1. tritin tetroxide (No. 14), phosphorus on the tin site (PSn): a hydrogen-like model (on r²SCAN+rVV10's band mass) (remark: a hydrogen-like estimate) donor level below the CBM 0.06 eV, trap depth of the deepest defect level, relative to the nearest band edge 0.06 eV
2. thionyl fluoride (No. 14): r²SCAN+rVV10 K_0 11 GPa
3. C15 CaPt2: PBEsol net spin moment 0.0 μ_B/atom
4. LiMg6RhBe8Si16P32 (No. 1): r²SCAN net spin moment 0.0 μ_B/atom
5. CdGaSbTe (No. 31), carriers: holes: HSE06 HSE06 hole effective mass along the lightest direction 0.15 m0, largest eigenvalue of the HSE06 hole effective mass tensor 0.75 m0, assured valence-band density of states effective mass at the HSE06 level 0.30 m0, hole Fermi surface complexity factor (HSE06) 1.1, assured HSE06 complexity factor for holes 1.1, minimum vertical separation between the two highest valence bands near the VBM (HSE06) 0.06 eV
6. Zn4BeS5 (No. 82): r²SCAN V/N 18 Å³ per atom
7. Sr2Pt3O8 (No. 12): r²SCAN shear elastic modulus 41 GPa, modulus of elasticity 110 GPa
8. BaPr2NiO5 (Immm): r²SCAN+U (remark: 4f levels left out) calculated VBM–CBM gap 2.6 eV
9. Ag3SbO4 (P4122), (111) surface: r²SCAN specific surface energy 0.7 J m⁻²
10. zircon scandium vanadate: r²SCAN+U V/N 12 Å³ per atom; vs experiment: volume = 11.72 Å³/atom (diffraction)
11. ordered Mg0.5Hg0.25Zn0.25Se (No. 121): G0W0@r²SCAN calculated fundamental band gap from G₀W₀ 2.55 eV
12. hexagonal antiperovskite Ba3BiN: r²SCANh net spin moment 0.0 μ_B/atom
13. YNi2In (No. 51), neutral nickel-site vacancy (VNi): r²SCAN ΔM_tot per vacancy 0.00 μB
14. CdZn3S4 (P-43m), (310) surface: r²SCAN specific surface energy 0.7 J m⁻²
15. B2 osmium monosilicide: r²SCAN formation energy per atom -0.3 eV per atom; vs experiment: OsSi (P213): formation enthalpy = -65.2 kJ/mol (298 K)
16. Ca3Ni4Ge4 (I-43m): r²SCAN shear elastic modulus 44 GPa, modulus of elasticity 114 GPa
17. Bi15Zr16SbO56 (No. 166): r²SCAN V/N 14 Å³ per atom
18. (10-14) Hf2AuAl3 surface (No. 166): r²SCAN specific surface energy 1.9 J m⁻²
19. Ca4In2O (No. 141): r²SCAN+rVV10 formation energy per atom -1.3 eV per atom
20. AgNbO3 (C2/m), neutral O vacancy, O-rich: r²SCAN defect formation energy 3.2 eV
21. KTP-type KSnO(AsO4): r²SCAN K_0 71 GPa
22. Ba2Sc2O5 (No. 46): HSE06 calculated VBM–CBM gap 4.2 eV
23. Ti6AuZn (No. 200): r²SCAN V/N 16 Å³ per atom
24. Zr5ZnPb3 (P63/mcm), (10-10) surface: r²SCAN r2SCAN energy change on adsorption of H2O without dissociation -0.92 eV
25. CaGa2B2O7 (No. 63): r²SCAN calculated VBM–CBM gap 4.9 eV
26. Cu2CdGeTe3Se (Cm), Zr on Cu's site: r²SCAN+rVV10, against HSE06's band edges trap depth of the deepest defect level, relative to the nearest band edge 0.18 eV, peak emission energy E_em of the defect 0.35 eV, classical barrier for nonradiative carrier capture 0.25 eV
27. (10-12) Ba6Pt2Zn surface (No. 162): r²SCAN specific surface energy 0.4 J m⁻²
28. Ce2FeRu3 (R-3m), (11-23) surface: r²SCAN+rVV10 electron work function 3.5 eV
29. Sc5Rh2 (No. 194): r²SCAN K_0 93 GPa
30. Zn3Al2Se6 (C2): r²SCAN+rVV10 V/N 23 Å³ per atom
31. weberite-type La3TaO7 (Cmcm): r²SCAN+rVV10 formation energy per atom -3.7 eV per atom
32. Ta3Ga2N (No. 213): PBEsol V/N 14 Å³ per atom